crystal; space group; case; functional; remark; result; measured
cubic Cl1 F1 Sr1; F-43m; -; DFT (LDA); -; computed minimum direct band gap 5.989 eV; -
Mo3ReS8; Imm2; -; DFT (LDA); -; volume per atom 16.7 Å^3/atom; -
cadmium dibromide; -; sheet; DFT-PBE; -; VBM depth below vacuum 7.30 eV; -
Ag5Ti2F13; C2/m; +1.5% biaxial strain in the (001) plane; DFT-PBEsol; -; volume per atom 13.6 Å^3/atom; -
SrCu2S2; I4/mmm; -; DFT-PBEsol; without LO-TO splitting; highest-frequency Γ mode without LO–TO splitting 307 1/cm; -
CsCl-type PdAl; -; external pressure of 10 GPa; revPBE; without LO-TO splitting; highest-frequency Γ mode without LO–TO splitting 255 1/cm; -
W3MoSSe7; P3m1; -; PBE+D3(BJ); -; "a-axis lattice constant 3.263 Å; unit-cell parameter c 25.39 Å; mass density 8.739 g/cm³; mean nearest-neighbour (NN) spacing 2.513 Å"; -
trigonal ordered Ge0.125Si0.875C; P3m1; uniaxial strain ε = +2% along [0001]; GFN1-xTB (tight binding); -; CBM effective mass 0.60 mₑ; -
orthorhombic V1 W3; Cmmm; biaxial ε_∥ = +1.6%, (010) plane; DFT-PBEsol; -; "mean density of states in a window of roughly ±0.2 eV centred on E_F 0.481 states/eV per atom; Fermi-surface average of v_F 6.050 10⁵ m/s; strain energy E_s 10.30 meV/atom; average of the two in-plane principal stresses (tension taken as positive) 6.762 GPa"; -
tetragonal chromium(III) tantalate; I41md; biaxial ε_∥ = +3%, (001) plane; DFT-PBE; -; total magnetic moment per atom 0.50 μ_B/atom; -
tetragonal ordered In0.5Al0.5P; P-4m2; biaxial ε_∥ = +0.8%, (001) plane; GW (G0W0@PBE); -; computed band gap 2.24 eV; In0.5Al0.5P (zincblende random alloy, F-43m): smallest direct gap = 2.6 eV (film, low-temperature optical absorption)
Pt3Pd5Ge8; Pm; -; DFT-PBE; -; E_f -0.46 eV/atom; -
tetragonal Ca1 O6 Pb1 Ru2; I-42m; -; MACE-MPA-0 (machine-learned potential); without LO-TO splitting; highest-frequency Γ mode without LO–TO splitting 582 1/cm; -
matlockite-type BaFCl; P4/nmm; -; r2SCAN+D4; -; volume per atom 23.1 Å^3/atom; volume = 23.56 Å³/atom (diffraction)
orthorhombic Cu1 S3 Ta1; Pnma; biaxially strained by +1.5% in the (001) plane, cell otherwise fixed; DFT-r2SCAN; -; computed minimum direct band gap 0.735 eV; Cu1 S3 Ta1 (Pnma): optical gap = 1.0 eV (roughly, at an unstated temperature, by diffuse reflectance, on a powder)
SnSiS2Se2; -; sheet, +1.5% biaxial strain in its plane; MACE-MPA-0 (machine-learned potential); -; "strain energy E_s 5.516 meV/atom; avg. in-plane σ_2D (tension > 0) 1.506 N/m"; -
orthorhombic Hf1 Ni1 Si2; Pmma; external pressure of 12 GPa; DFT-PBE; -; volume per atom 14.1 Å^3/atom; -
tetragonal Fe1 Mn1 Pt1; I4mm; -; MACE-MPA-0 (machine-learned potential); -; "Hill shear modulus 70.43 GPa; E_Hill 178.0 GPa; max. Γ phonon freq. (computed cell) 210.8 1/cm"; -
trigonal B1 N2 Sc1; P3m1; at the lattice parameters of AlBN2; DFT-PBEsol; without LO-TO splitting; highest-frequency Γ mode without LO–TO splitting 1246 1/cm; -
ZnCdW2O8; P2; +0.8% uniaxial strain along [100]; DFT-r2SCAN; doubtful; harmonic mean of the directional hole effective masses 1.121 mₑ; -
monoclinic C5 Si4 Ta1; Cm; -; DFT-PBE; -; volume per atom 11.3 Å^3/atom; -
cadmium(II) telluride; -; -; PET-OMAD-S (machine-learned potential); -; bulk elastic modulus 41 GPa; bulk modulus = 42.4 GPa
emplectite (CuBiS2); -; uniaxial strain ε = -3% along [100]; DFT-PBE; -; "harmonic mean of the directional hole effective masses 1.361 mₑ; strain energy E_s 4.492 meV/atom; uniaxial tensile stress (negative in compression) -2.055 GPa"; -
hexagonal tantalum(IV) carbide; P63/mmc; -; DFT-PBE; -; "mean density of states in a window of roughly ±0.2 eV centred on E_F 0.437 states/eV per atom; Hill shear modulus 85.75 GPa; E_Hill 231.6 GPa"; "TaC (B1, Fm-3m): shear modulus = 220 GPa (300 K); TaC (Fm-3m): Young's modulus = 560 GPa"
hexagonal chromium(III) phosphide; P63/mmc; -; DFT-PBE; -; "mean density of states in a window of roughly ±0.2 eV centred on E_F 0.635 states/eV per atom; Fermi-surface average of v_F 3.398 10⁵ m/s"; -
galena (PbS); Fm-3m; -; DFT-PBE; -; "Hill-averaged Poisson ratio 0.251; longitudinal acoustic velocity (polycrystalline average) 3.619 km/s; polycrystalline shear wave velocity 2.086 km/s; Debye characteristic temperature from elastic data 228.7 K"; Poisson's ratio = 0.28 (galena, isotropic mean value for mineral), longitudinal speed of sound = 3450 m/s (300 K, ultrasonic pulse-echo), transverse speed of sound = 1900 m/s (300 K, ultrasonic pulse-echo), Debye temperature = 228 K
GeSi2C3; Cm; -; DFT-PBE; doubtful: it includes the strain energy of another functional's geometry; E_f 0.63 eV/atom; -
MoSSe; -; sheet; HSEsol; doubtful; CBM depth below vacuum 4.42 eV; -
α-quartz silicon(IV) oxide; P3221; biaxial ε_∥ = +1%, (0001) plane; GLLB-SC; -; computed band gap 9.64 eV; unstrained SiO2 (quartz, P3121): band gap = 9.0 eV (approximate)
tetragonal Al2 Lu1 O6 Sc1; I-42m; -; DFT (LDA); -; volume per atom 9.2 Å^3/atom; -
AlBN2; P-6m2; -; HSE06@PBE; -; computed minimum direct band gap 3.865 eV; -
SnSi5C6; P3m1; -; DFT-PBE; -; bulk elastic modulus 192 GPa; -